First-principles data

PbTiCl6 (space group R3) / PBE+D3(BJ) / cell volume per atom: 27.2 Å3/atom
IrV, (110) slab, t ≈ 8 Å, outermost Ir atoms replaced with Al / PBE / DOS within ~0.2 eV of E_F: 1.028 states/eV per atom
Sc2Pt3Si2 (space group Pbam) / SevenNet-0 (machine-learned potential) / formation energy per atom: -1.20 eV/atom
SrCd (space group Pm-3m) / LDA (VWN) / DOS within ~0.2 eV of E_F: 0.709 states/eV per atom / Fermi velocity averaged over the Fermi surface: 5.652 10⁵ m/s
Zr2O2STe (space group P21) / LDA (remark: without LO-TO splitting) / highest Γ-point phonon frequency: 526 cm⁻¹
ordered Sn0.25Si0.75O2 (space group C2/m) / MACE-MPA-0 (machine-learned potential) / cell volume per atom: 9.1 Å3/atom
Zr4Co7Si6 (space group Im-3m), cobalt-site platinum (Pt_Co) (6-fold site), 1/14 substitution / PBEsol (remark: doubtful) / DOS within ~0.4 eV of E_F: 0.440 states/eV per atom
CuNbO3 (space group R-3c) / PBEsol / formation energy per atom: -1.99 eV/atom
HfZr2N3 (space group I4/mmm), hafnium-site lead (Pb_Hf), 1/5 substitution / PET-OMat-S (machine-learned potential) / substitution energy: 6.31 eV
WMoS4 (space group Pmmn) / PBE+D3(BJ) / cell volume per atom: 17.3 Å3/atom
silver(001), 8.0 Å thin film / PBEsol (remark: doubtful: it includes the strain energy of another functional's geometry) / E_surf: 1.11 J/m2 [measured: Ag (Fm-3m): mean surface energy 1.14 J/m² (crystal-vapour)]
InGaS3 (space group R3c) / SCAN (remark: doubtful: it includes the strain energy of another functional's geometry) / formation energy per atom: -0.63 eV/atom
Ti2MoWS8 (space group Pm) / optB88-vdW / DOS within ~0.4 eV of E_F: 0.303 states/eV per atom
W3Mo4(001) (space group C2/m), 5.2 Å thin film / PBE / mean NN distance: 2.568 Å / slab thickness between the outermost nuclei: 4.178 Å / minimum interatomic distance: 2.543 Å
ordered Ge0.5Si0.5O2 (space group C2), oxygen-site nitrogen (N_O) (site 2 of 5), 1/24 substitution / PBE / a: 9.106 Å / b-axis length: 5.069 Å / c lattice constant: 9.052 Å / average distance from the dopant site to its 2 nearest neighbors: 1.852 Å / relative change in volume per atom: 0.454 %
Ga13C2 (space group R-3m) / PET-MAD-S 1.6 (machine-learned potential) (remark: without LO-TO splitting) / highest Γ-point phonon frequency: 752 cm⁻¹
thortveitite-type cadmium pyroarsenate(110), 11.1 Å thin film / PBEsol / calculated smallest valence-to-conduction band gap at the same k-point: 1.921 eV
TaW2Mo2 (space group I4/mmm) / EAM (force field) / G_VRH: 121.2 GPa / E_VRH: 316.1 GPa / elastic stiffness c11: 423.5 GPa / elastic stiffness c12: 189.7 GPa / elastic stiffness c13: 190.9 GPa / elastic stiffness c33: 428.8 GPa
ordered ZnTe0.5S0.5 (space group P-4m2) / PET-OMat-S (machine-learned potential) / energy of mixing ΔE_mix (reference states: ZnTe and ZnS, both in space group F-43m): 61.40 meV/atom
Si2GeO6 (space group C222) / WC / cell volume per atom: 14.7 Å3/atom
ordered Cd0.2Zn0.8S(11-20) (space group R3m), 3.8 Å thin film / PBEsol / mean NN distance: 2.260 Å / slab thickness between the outermost nuclei: 2.586 Å / minimum interatomic distance: 2.236 Å
boron nitride (space group P-6m2), free-standing 2D crystal, 4 layers thick / LDA / calculated smallest valence-to-conduction band gap at the same k-point: 4.337 eV [measured: BN (hexagonal layered, P63/mmc): smallest direct gap 6.36 eV (film, 300 K, photocurrent excitation spectroscopy)]
2H-lanthanum dibromide, free-standing 2D crystal, layer number N = 1 / PBE+D3(BJ) / DOS within ~0.2 eV of E_F: 1.482 states/eV per atom
Al4SiO8 (space group C2/m) / PBEsol / cell volume per atom: 9.7 Å3/atom
La2TiMoN4 (space group P-6m2), neutral C interstitial, 32-atom cell / PBEsol / greatest distance moved by any host atom: 0.541 Å
magnesium silicide(111) (space group Fm-3m), 18.3 Å thin film / HSE06@PBE / calculated electronic band gap: 0.83 eV [measured: bulk Mg2Si (antifluorite, Fm-3m): band gap 0.77 eV (0 K)]
MoW2O9 (space group P-3m1) / r²SCAN / cell volume per atom: 13.7 Å3/atom
vanadium disulfide (space group P-3m1) / rSCAN (remark: doubtful: it includes the strain energy of another functional's geometry) / formation energy per atom: -0.99 eV/atom
thortveitite-type scandium disilicate / rigid-ion Morse (force field) / cell volume per atom: 11.7 Å3/atom [measured: volume 11.47 Å³/atom (diffraction)]
MnZn4Se5 (space group R3m), (11-20) surface, 8.2 Å film / r²SCAN / largest local magnetic moment (spin contribution): 4.324 Bohr magnetons
CoNi2Al3 (space group Cmmm), (010) surface, 18.4 Å film / PBE / DOS within ~0.2 eV of E_F: 0.571 states/eV per atom / DOS spin polarization near E_F: -3.47 % / largest local magnetic moment (spin contribution): 0.355 Bohr magnetons
Rh3Al (space group P63/mmc) / r²SCAN / formation energy per atom: -0.50 eV/atom